First-principles data

Compound; Space group; Case; Functional; Remark; Result; expt.
Si₃C(112̄0); R3m; 9.9 Å thick; WC; -; density of states within about 0.2 eV of the Fermi energy 0.299 states/eV per atom; -
Ta₂AgLiO₆; R3; point defect Cu_Ag, substitution level 1/4; PET-MAD-S 1.6 (machine-learned potential); -; substitution energy -0.03 eV; -
SnMg₂S₃; Immm; -; DFT (r2SCAN); doubtful; average electron effective mass 0.28 m₀; -
CdMg3S3Se; R3m; -; DFT-PBEsol; -; "harmonic average of the effective mass of holes over crystal directions 0.559 m₀; Γ-point frequency of the computational cell's topmost phonon branch 334.6 cm⁻¹"; -
Ta2NbC3; Immm; (010) surface, 8.9 Å film; PET-OMat-S (machine-learned potential); -; surface energy γ 1.16 J/m²; -
Hf3CN2; P6322; (10-10) surface, 14.2 Å film; DFT (r2SCAN); -; work function 3.91 eV; -
Zn₂SiGeN₄; Pc; -; DFT-PBEsol; -; atomic volume 10.8 Å^3/atom; -
PdPtGeSi(010); Pmc2₁; 18.5 Å thick; DFT (r2SCAN); -; density of states within about 0.2 eV of the Fermi energy 0.381 states/eV per atom; -
NbWS4; R3m; neutral W vacancy, 24-atom cell; vdW-DF; -; density of states within about 0.4 eV of the Fermi energy 0.662 states/eV per atom; -
Cd₂STe; R3m; point defect Hᵢ⁰, 28-atom supercell, elemental reference states; PBE+D4; -; formation enthalpy 1.23 eV; -
Ti₂CO₂; I4̄m2; point defect P_C, substitution level 1/5; PBE+D3(BJ); -; "calculated max. energy gap near EF 0.919 eV; calculated ε(lowest unoccupied) − ε(highest occupied) 0.000 eV"; -
germanium(110); -; H-terminated 14.3 Å slab; DFT (r2SCAN); -; VBM depth below vacuum 4.37 eV; -
Zn₅BeO₆; P31m; -; MACE-MPA-0 (machine-learned potential); -; "polycrystalline shear wave velocity 3.075 km s⁻¹; Debye temperature (elastic) 457.1 K"; -
AlIn₄PAs₄; Cm; -; HSE06@PBE; -; "calculated max. energy gap near EF 0.768 eV; calculated ε(lowest unoccupied) − ε(highest occupied) 0.768 eV"; -
silicon(001); -; H-terminated 14.9 Å slab; DFT-PBE; -; calculated band gap 1.03 eV; bulk Si (Fd-3m): band gap 1.11 eV (298 K)
Co₃Mn; P4/mmm; -; DFT (r2SCAN); -; net magnetization 2.21 μB/atom; Co0.75Mn0.25 (alloy, Fm-3m): saturation moment per atom 0.5 μB (magnetisation)
gold; -; -; DFT-PBEsol; doubtful; "polycrystalline Young's modulus (Hill) 69.60 GPa; stiffness matrix element C11 193.7 GPa; stiffness matrix element C12 166.0 GPa"; Young's modulus 79 GPa, C11 186 GPa (fcc, single crystal, 298 K), C12 162 GPa (cubic, single crystal, 298 K, adiabatic)
lanthanum chloride; -; (0001)-oriented film, approximately 9 Å thick, with Br on the outermost Cl sites; DFT-PBE; -; electron affinity 3.71 eV; -
lithium hydroxide; P4/nmm; point defect Pb_Li, -1% (001) epitaxial strain, dopant fraction 1/8; SCAN; -; "net spin magnetic moment per cell 1 μB; largest atomic spin magnetic moment 0.363 μB"; -
W₃SeS₅; -; two-dimensional structure; Stillinger-Weber (force field); -; Γ-point frequency of the computational cell's topmost phonon branch 483.4 cm⁻¹; -
Zn₂Hg₃SeTe₄(010); Cm; 6.7 Å thick; PET-OMat-S+D3(BJ) (machine-learned potential); -; surface energy γ 0.34 J/m²; -
Zr₂HfSe₆; R3̄; two-dimensional structure, 2 layers thick; HSE06@PBE; -; calculated minimum direct energy gap 2.067 eV; -
Sn₄Au₄ScLu₃; P4̄3m; -; r2SCAN+rVV10; -; enthalpy of formation -0.89 eV per atom; -
Sn₃Ge₄Si₃; Cm; point defect V_Si⁰ (next to 1 Ge and 3 Si), 30-atom supercell, elemental reference states; DFT (r2SCAN); doubtful; formation enthalpy 1.22 eV; -
As₄Te₃Se₃; -; two-dimensional structure; DFT-PBEsol; -; enthalpy of mixing from the two-dimensional end members As₂Se₃ and As₂Te₃ of the same structure type 6.820 meV atom⁻¹; -
B1 thorium monoantimonide(001); -; 9.4 Å thick; DFT-PBEsol; -; work function 3.33 eV; -
PbSi₂C₃(100); Imm2; 9.8 Å thick; PET-OMat-S (machine-learned potential); -; surface energy γ 1.90 J/m²; -
Ru₂SrAs₂(100); I4/mmm; 6.2 Å thick; PET-OMat-S (machine-learned potential); -; surface energy γ 1.28 J/m²; -
Al₄Ni(110); I4/m; 17.3 Å thick; DFT-PBE; -; density of states within about 0.2 eV of the Fermi energy 0.489 states/eV per atom; -
In₄La₃Cl; I4/mcm; -; r2SCAN+D4; -; density of states within about 0.4 eV of the Fermi energy 0.365 states/eV per atom; -
Al₄TaTi(010); Amm2; 5.8 Å thick; optB88-vdW; doubtful: it includes the strain energy of another functional's geometry; surface energy γ 1.81 J/m²; -
Al₂Ru₄NbTi; R3̄m; point defect Ti_Nb⁰, 32-atom supercell, elemental reference states; PET-OMat-S (machine-learned potential); -; formation enthalpy -0.43 eV; -